## ordered Rb<sub>0.5</sub>Na<sub>0.5</sub>SbS<sub>2</sub> in C2, no. 5
MACE-MPA-0 (machine-learned potential) results
remark: doubtful: it relaxed to a cell whose proportions differ from the given one's by over 8%; without LO-TO splitting
highest zone-center phonon frequency: 321 cm-1

## ZnS in R3m, +4.5% biaxial strain in the (0001) plane, other dimensions held
r2SCAN results
energy relative to the unstrained cell: 42.07 meV/atom
mean in-plane stress, positive in tension: 6.917 GPa

## Au<sub>2</sub>Ti in P4/nmm, no. 129
r2SCAN+rVV10 results
density of states within about 0.2 eV of the Fermi level: 0.430 states/eV per atom

## Ta2NiAl3 in P63/mmc
SOGGA results
volume: 14.4 Å³/atom

## Au<sub>3</sub>Hf<sub>2</sub>Mg in P4/mmm, no. 123
HSE06 results
volume: 18.9 Å³/atom

## CaSn2 in P-3m1, +4.5% uniaxial strain along [11-20]
r2SCAN results
mean transverse strain: -1.612 %

## Ca2CdIBr5 in Cm
HSE06+D3(BJ) results
volume: 31.2 Å³/atom

## ordered Rb<sub>0.5</sub>K<sub>0.5</sub>ZnSb in P-3m1, no. 164
PBEsol results
formation energy: -0.36 eV/atom

## muriate of potash (KCl)
PET-OMAD-S (machine-learned potential) results
remark: without LO-TO splitting
highest zone-center phonon frequency: 135 cm-1
measured: highest zone-centre phonon 145.4 cm⁻¹

## GaAuNi<sub>2</sub> in P4/mmm, no. 123
WC results
volume: 13.0 Å³/atom

## ordered Bi<sub>2</sub>AsTe<sub>0.5</sub>Se<sub>1.5</sub> in Cm, no. 8
MS2 results
remark: doubtful: it includes the strain energy of another functional's geometry
formation energy: -0.16 eV/atom

## alpha-AgGaO2 in R-3m, +1.5% shear strain between [11-20] and [0001]
mTASK results
theoretical band gap: 1.53 eV
measured: unstrained AgGaO2 (α, R-3m): band gap 2.4 eV

## ZrNi4Sn in F-43m
HSE06 results
formation energy: -0.33 eV/atom

## CdPb<sub>3</sub>Te<sub>4</sub> in C2/m, no. 12
PET-OMAD-S (machine-learned potential) results
volume: 31.7 Å³/atom

## KInH2 in Cmcm
rSCAN results
mean electron effective mass: 0.13 m_e

## GaCuW<sub>2</sub> in Pmmm, no. 47
r2SCAN results
density: 14.35 g/cm³
mean distance to the nearest neighbour: 2.635 Å
lattice constant a: 2.673 Å
lattice constant b: 4.107 Å
lattice constant c: 5.280 Å
mean distance from the W site to its 12 nearest neighbours: 2.741 Å

## Cs2WO2S2 in C2/c, -0.75% biaxial strain in the (001) plane
r2SCAN results
lattice constant a: 11.92 Å
lattice constant b: 7.684 Å
density: 4.466 g/cm³
mean distance to the nearest neighbour: 2.268 Å
shortest distance from W to its first shell of neighbours: 1.759 Å
longest distance from W to its first shell of neighbours: 1.759 Å

## NbBSe in R-3m, no. 166, uniaxially strained by +1.5% along [1-100]
rev-vdW-DF2 results
theoretical band gap: 0.00 eV

## AlGa<sub>2</sub>AsSb<sub>2</sub> in P3m1, no. 156
LDA results
remark: without LO-TO splitting
highest zone-center phonon frequency: 334 cm-1

## lead polonide (PbPo) in F-43m, no. 216
HSE06 results
theoretical smallest direct gap: 1.268 eV
hole mass (harmonic mean over directions): 0.335 m_e

## InBaSb in P3m1, no. 156
rSCAN results
formation energy: -0.83 eV/atom

## RuNbSi<sub>2</sub> in P4/nmm, no. 129
r2SCAN results
remark: without LO-TO splitting
highest zone-center phonon frequency: 382 cm-1

## PbIn<sub>2</sub>CaBr<sub>6</sub> in R3, no. 146, uniaxially strained by +1.5% along [0001]
PBEsol results
energy relative to the unstrained cell: 0.214 meV/atom
uniaxial stress, positive in tension: 0.130 GPa

## CoPtF6 in R-3, +0.8% biaxial strain in the (10-10) plane
HSE06 results
volume: 13.1 Å³/atom
measured: unstrained CoPtF6 (R-3): volume 12.46 Å³/atom (diffraction)